* chalcostibite copper antimony disulfide, external pressure of 4 GPa: PET-OMat-S (machine-learned potential) κ$_l$,avg (300 K) 3.284 W/mK, lattice thermal conductivity (κ$_{xx}$ + κ$_{yy}$ + κ$_{zz}$)/3 at 300 K with one isotope per element 3.297 W/mK [experiment: CuSbS2 (Pnma) at ambient pressure: thermal conductivity = 1.5 W/(m K) (300 K)]
* La1 Mg2 S3 in #164: HSE06 hybrid DFT (remark: without LO-TO splitting) highest phonon wavenumber at q = 0 (without LO–TO splitting) 366 cm⁻¹